Within DD-r²SCANH with spin-orbit coupling, the yttrium silver oxide YAgO$_{2}$ (R-3m, No. 166) is found to have a calculated band gap of 4.54 eV. S1 Se1 Zn2 (P-4m2, No. 115) was studied in DD-RSH-CAM with spin-orbit coupling, where its calculated band gap equals 3.28 eV. CuAu-ordered Ga$_{2}$SbAs was studied in r²SCAN+rVV10, where its calculated band gap equals 0.30 eV. When GaAs0.5Sb0.5 (alloy, F-43m) is measured, the band gap is 0.81 eV. Sc(OCN)(OH)$_{2}$ (Ima2, No. 46) was studied in HSE06 hybrid DFT, where its calculated band gap equals 5.22 eV. Sb4Te5Se (R-3m) was studied in HSE06 hybrid DFT (remark: without spin-orbit coupling), where its calculated band gap equals 0.38 eV. the yttrium aluminum hydride YAlH$_{6}$ (R-3m, No. 166) was studied in HSE06 hybrid DFT, where its calculated band gap equals 3.07 eV. Within GW (G0W0 from r²SCAN), wurtzite BP is found to have a calculated band gap of 1.91 eV. When BP (adamantine, F-43m) is measured, the band gap is 2.0 eV (300 K). Within HSE06+D3, Br1 I1 Na4 Pb2 Sb2 (R3m, No. 160) is found to have a calculated band gap of 1.05 eV. Within HSE06 hybrid DFT, Cu5MgGe2O8 (C2/m) is found to have a calculated band gap of 2.20 eV. the Sc-Zr-Nb-Cu compound ScZrNb$_{4}$Cu$_{3}$ (P4/nmm, No. 129) was studied in r2SCAN meta-GGA, where its calculated band gap equals 0.00 eV. the silver copper tungsten telluride AgCuWTe$_{4}$ (I222, No. 23) was studied in HSE06 hybrid DFT, where its calculated band gap equals 1.08 eV. O6 Po1 Ti2 (P-1, No. 2) was studied in HSE06 hybrid DFT, where its calculated band gap equals 3.84 eV. S2 Si1 (Ibam, No. 72) was studied in HSE06 hybrid DFT, where its calculated band gap equals 4.26 eV. the potassium lithium phosphide KLi$_{2}$P$_{9}$ (P1, No. 1) was studied in HSE06 hybrid DFT, where its calculated band gap equals 2.38 eV. CaAg2GeTe4 (I-42m) was studied in HSE06 hybrid DFT, where its calculated band gap equals 1.46 eV. Within HSE06 hybrid DFT, the magnesium zinc nitride Mg$_{8}$ZnN$_{6}$ (P6$_{3}$/mcm, No. 193) is found to have a calculated band gap of 2.20 eV. Within r2SCAN meta-GGA, the scandium titanium oxide Sc$_{2}$TiO$_{5}$ (Cmcm, No. 63) is found to have a calculated band gap of 3.62 eV. Al2 Ge1 Sb4 Zn1 (P222$_{1}$, No. 17) was studied in HSE06 hybrid DFT, where its calculated band gap equals 0.63 eV. Within HSE06 hybrid DFT, the rubidium oxide Rb$_{2}$O$_{2}$ (Immm, No. 71) is found to have a calculated band gap of 3.40 eV. the gold aluminum telluride AuAlTe$_{2}$ (Ibam, No. 72) was studied in HSE06 hybrid DFT, where its calculated band gap equals 1.41 eV. BaMn2As2 (I4/mmm) was studied in r2SCAN meta-GGA, where its calculated band gap equals 0.59 eV. As measured, BaMn2As2 (I4/mmm) has a band gap of 0.86 eV (single crystal, infrared transmission). Within HSE06 hybrid DFT, the Zr-Pt-Cd compound ZrPtCd$_{2}$ (Fm-3m, No. 225) is found to have a calculated band gap of 0.00 eV. Within HSE06 hybrid DFT, Br1 O1 Tm1 (P4/nmm, No. 129) (remark: 4f levels left out) is found to have a calculated band gap of 5.65 eV. CdGe6Te7 (R3m) was studied in r²SCAN+rVV10, where its calculated band gap equals 0.74 eV. the calcium aluminum antimonide Ca$_{3}$AlSb$_{3}$ (Pnma, No. 62) was studied in HSE06 hybrid DFT, where its calculated band gap equals 0.76 eV. Measurements on it find a band gap of 0.65 eV. Within HSE06 hybrid DFT, the cesium lutetium magnesium sulfide CsLuMg$_{6}$S$_{8}$ (R-3m, No. 166) is found to have a calculated band gap of 3.51 eV. Within r²SCAN+U, the cesium nickel oxide CsNiO$_{2}$ (Cmce, No. 64) is found to have a calculated band gap of 1.66 eV. Within HSE06 hybrid DFT, Ge1 Sb1 Te3 (P-31m, No. 162) is found to have a calculated band gap of 0.72 eV. Within HSE06+D3, WTe2 (P63/mmc) is found to have a calculated band gap of 0.97 eV. In the lab, WTe2 (1T', 6-layer polytype) shows a band gap of 0.06 eV (quantum spin Hall monolayer on bilayer graphene/6H-SiC, scanning tunneling spectroscopy). As4 Pd1 S2 Se6 Tl2 (P-1, No. 2) was studied in r²SCAN+rVV10, where its calculated band gap equals 1.01 eV. Al1 As2 Ga1 Ge1 Si1 (P3m1, No. 156) was studied in r²SCAN+rVV10, where its calculated band gap equals 1.24 eV. Sn17Te7S24Cl20 (P1) was studied in r²SCAN+rVV10, where its calculated band gap equals 0.00 eV.